crystal & symmetry & system & method & remark & net magnetization [μB per atom] & observed \\
\hline
NiPO3 & C2/m, No. 12 & - & rev-vdW-DF2 & not the ground state & 0.40 & - \\
FePd & R-3m & - & DFT (r2SCAN) & - & 1.66 & FePd (alloy, Fm-3m): saturation moment per atom = 1.685 μB (magnetic induction) \\
Ru3Ga & P63/mmc & (0001) surface, 4.4 Å film & DFT (LDA) & - & 0.00 & - \\
L12 PtNi$_{3}$(111) slab & - & 6.3-Å-thick slab & DFT (LDA) & - & 0.64 & - \\
CoNiAlIn & I4/mmm & - & DFT (PBEsol) & - & 0.16 & - \\
BiVN$_{2}$F$_{2}$(010) slab & Cmmm, orthorhombic & 15.1-Å-thick slab & DFT (PBE) & - & 0.13 & - \\
GdLuO$_{3}$ & Pnma, orthorhombic & - & RPBE+U & - & 1.40 & - \\
FeCo2Ni & I-4m2 & (100) surface, 5.2 Å film & DFT (PBEsol) & - & 1.71 & - \\
rutile VO2 & P42/mnm & - & DFT (LDA) & - & 0.32 & - \\
Heusler FeCo2In & Fm-3m & (110) surface, 8.3 Å film & DFT (PBEsol) & - & 1.28 & - \\
Co2Cu & C2/m & (100) surface, 9.0 Å film & DFT (PBEsol) & - & 1.11 & - \\
Mn$_{2}$Sb (dimanganese antimonide) & P4/nmm, tetragonal & (100) face, 7.7-Å-thick slab & RPBE & not the ground state & 2.02 & - \\
EuCd2As2 & P-3m1 & - & DFT (PBEsol) & - & 1.39 & saturation moment per atom = 1.4 μB (trigonal layered, 4 K, magnetometry) \\
CoPdPtNi & Pm & - & DFT (PBEsol) & - & 0.82 & - \\
HfVO$_{4}$(010) slab & Pc, monoclinic & 14.8-Å-thick slab & PW91 & - & 0.17 & - \\
Ni$_{3}$Cu & C2/m, monoclinic & - & DFT (PBEsol) & - & 0.40 & - \\
fcc cobalt metal(111) slab & - & 4.0-Å-thick slab & DFT (PBE) & - & 1.67 & - \\
Zr3RuW2Si3 & Amm2 & - & DFT (r2SCAN) & - & 0.02 & - \\
IrRh2Co9 & P-62m & - & DFT (PBE) & - & 1.41 & - \\
Fe$_{2}$O$_{3}$ (iron sesquioxide) & R-3c, rhombohedral & (10-11) face, 7.8-Å-thick slab & hybrid DFT (HSE06) & - & 0.80 & - \\
L10 NiFe & P4/mmm & (110) surface, 8.7 Å film & DFT (r2SCAN) & - & 1.83 & - \\
ThCo$_{2}$As$_{2}$ & P4/nmm, tetragonal & - & DFT (r2SCAN) & - & 0.13 & - \\
MgFeF$_{4}$ & - & (100) surface slab, approximately 10 Å in thickness, {110}-oriented in the parent tetragonal frame, bromine in place of the outermost fluorine & revPBE & - & 0.65 & - \\
RuFe$_{2}$(100) slab & Fmmm, orthorhombic & 7.2-Å-thick slab & DFT (PBEsol) & - & 1.86 & - \\
ThCo2Si2 & I4/mmm & - & DFT (r2SCAN) & - & 0.25 & - \\
NiSi$_{2}$ (nickel disilicide) & - & (111) surface slab, roughly 9 Å in thickness, outermost Si sites occupied by W & DFT (PBEsol) & doubtful & 0.46 & - \\
TiVO$_{4}$ & I-4m2, tetragonal & - & DFT (r2SCAN) & - & 0.17 & - \\
NiWO4 & P2/c & (001) surface, 7.3 Å film & PBE+U & - & 0.33 & - \\
CoCrS$_{2}$Br$_{2}$ & Pmm2, orthorhombic & - & rVV10 & - & 0.50 & - \\
TaCo$_{2}$Cu & P3m1, trigonal & - & DFT (PBE) & - & 0.77 & - \\
fcc nickel(111) slab & - & 5.9-Å-thick slab & revPBE & - & 0.71 & - \\
PrZn$_{3}$Si$_{2}$ & P6/mmm, hexagonal & - & DFT (PBEsol) & - & 0.38 & - \\